Crystal; Symmetry; System; expt.; Functional; Remark; Cell volume per atom [Å³ per atom]
MgVO3; Cmcm, orthorhombic; under biaxial strain of +2.4% in the (100) plane; unstrained MgVO3 (Cmmm): volume = 13.88 Å³/atom (diffraction); HSE06; -; 14.4
TiIrGe; P-6m2; -; -; LDA; -; 14.4
CSe2; P42/mnm; at 2 GPa; -; LDA; -; 22.2
Ge2Sn2STe3; P4mm, tetragonal; -; -; PBEsol; -; 27.0
HfTiPt9In; I4/mmm, tetragonal; pressurized to 4 GPa; -; PBEsol; -; 15.3
Ti2SiGe; C2/m; +1% biaxial strain in the (100) plane; -; PET-OMat-S (machine-learned potential); -; 15.6
Sc3Ag3VS8; R-3m, rhombohedral; -; -; r2SCAN; -; 20.0
CaLi; Pm-3m, cubic; -; -; LDA; -; 28.8
IrPb2; Fm-3m, cubic; -; -; BEEF-vdW; -; 25.8
PbHf2ZrO7; P2_1/m, monoclinic; -; -; r2SCAN; -; 14.5
CoIn2; Fddd; +0.75% uniaxial strain along [001]; unstrained CoIn2 (Fddd): volume = 18.46 Å³/atom (diffraction); MACE-MPA-0 (machine-learned potential); -; 18.5
Cs2KRbS6; Cm; -; -; PBEsol; -; 30.3
AlGa3Sb2As2; R3m, rhombohedral; -; -; r2SCAN; -; 25.8
HgBe3S3Te; P3m1, trigonal; -; -; PET-MAD-S 1.6+D3(BJ) (machine-learned potential); -; 18.7
Ba2C3; Pnnm, orthorhombic; -; -; r2SCAN; -; 23.4
Zn2CdO3; Cmc2_1, orthorhombic; -; -; HSE06; -; 13.2
RuO2; C2/m, monoclinic; under biaxial strain of -0.5% in the (001) plane; unstrained RuO2 (P42/mnm): volume = 10.45 Å³/atom (diffraction); r2SCAN; -; 11.1
Li4MnVP3O12; P1, triclinic; -; -; SOGGA; -; 11.1
Au4InSb3; Cmmm; -0.75% biaxial strain in the (010) plane; -; PBEsol; -; 22.2
Ca4HfZr3S12; Pm, monoclinic; -; -; PBEsol; -; 20.9
Ag4SnSiS2Te4; Cm, monoclinic; -; -; SevenNet-l3i5 (machine-learned potential); doubtful: it relaxed to a cell whose proportions differ from the given one's by over 8%; 28.9
RhSi2; Fm-3m; -; -; PET-MAD-S 1.6 (machine-learned potential); -; 15.1
CH6F6N3Bi; R-3m; -; -; rVV10; -; 10.4
Sr2NiO2Cl2; I4/mmm, tetragonal; moments aligned ferromagnetically; -; PBEsol; -; 17.0
Nb3W3Mo2; Cmm2, orthorhombic; -; -; PBEsol; -; 16.2
HoSCl; Pmmn, orthorhombic; pressurized to 2 GPa; -; MACE-MPA-0+D3(BJ) (machine-learned potential); -; 24.4
In6N4PAs; P3m1, trigonal; pressurized to 2 GPa; -; vdW-DF-C09; -; 18.9
Pb2Sc2O5; P4/mmm, tetragonal; -; -; r²SCAN+rVV10; -; 14.6
Ti5MoFe6; Immm, orthorhombic; -; -; SevenNet-l3i5 (machine-learned potential); -; 13.0
α-cristobalite GeO2; P4_12_12, tetragonal; under biaxial strain of +0.8% in the (100) plane; unstrained GeO2 (P42/mnm): volume = 9.26 Å³/atom (diffraction); HSE06; -; 15.8
TaNbRuCo3; R3m, rhombohedral; under biaxial strain of +0.8% in the (11-20) plane; -; MACE-MPA-0 (machine-learned potential); -; 13.6
LiMnAu2; Fm-3m; -; -; WC; -; 15.4